Simulation summary

Ta4NiAl11 in C222 / PBE / volume: 16 Å³/atom
hexagonal delafossite CuScO₂ / LDA / volume: 12 Å³/atom; vs experimental value: volume = 12.77 Å³/atom (100 K, diffraction)
Hf₂MoTiO₈ in #25 / SevenNet-l3i5 (machine-learned potential) / volume: 11 Å³/atom
W₃MoO₁₂ in #75 / PET-OMat-S (machine-learned potential) / volume: 14 Å³/atom